Computed values

Calculations on cubic NaTaO₃ (Pm3̄m) (biaxially strained by +3% in the (001) plane, cell otherwise fixed) with LDA yield a mean nearest-neighbor separation of 2.157 Å, a shortest Na–neighbor distance in the first coordination shell of 2.817 Å and a distance from Na to its farthest first-shell neighbor of 2.859 Å.
With MACE-MPA-0 (machine-learned potential), we obtain for ScInAl₂O₆ (R32) (R32 ordering, 100% unlike pairs) a shear modulus (VRH average) of 91.76 GPa, an aggregate Young's modulus Y (VRH) of 237.1 GPa, a maximum zone-centre vibrational frequency of the computational cell of 678.8 cm⁻¹, a configurational energy (R3 ordering taken as zero) of 2.726 meV/atom, a Poisson's ratio (Hill) of 0.292 and a vL (polycrystal) of 8.014 km/s.
Calculations on MgTiO₃ (I4/mcm) (under 6 GPa pressure) with PBE yield a (V − V0)/V0 of -3.159 %.
With PBEsol, we obtain for Fe₂Pt₃Ni₃ (P4mm) ((001) in-plane biaxial strain of +2%) a mean atomic volume of 13 Å^3/atom.
Calculations on 3C-SiC (-1.5% axial strain along [001] at fixed cross-section) with PBE (remark: without LO-TO splitting) yield a highest-frequency Γ mode without LO–TO splitting of 789 cm⁻¹. Experiment gives unstrained SiC (3C (zinc blende), F-43m) a highest zone-centre phonon of 797.5 cm⁻¹ (292 K, FTIR reflectance).
Calculations on B2 CoGa (Pm3̄m) (biaxially strained by -4.5% in the (001) plane, cell otherwise fixed) with PBEsol yield a density of states within about 0.2 eV of the Fermi energy of 0.490 states/eV per atom, an average Fermi velocity of 3.347 10⁵ m/s, a strain energy per atom of 70.19 meV/atom and an average in-plane normal stress (+ tensile, − compressive) of -23.99 GPa.
With revTPSS, we obtain for FeCoNi₂B₄ (Pm) (uniaxial [100] strain of -3.6%) a density of states within about 0.2 eV of the Fermi energy of 0.388 states/eV per atom.
With SevenNet-0+D3(BJ) (machine-learned potential), we obtain for NaBiHf2O6 (P4/mmm) a minimum optical phonon frequency ω_min at the Γ point (imaginary modes negative) of -161.9 cm⁻¹.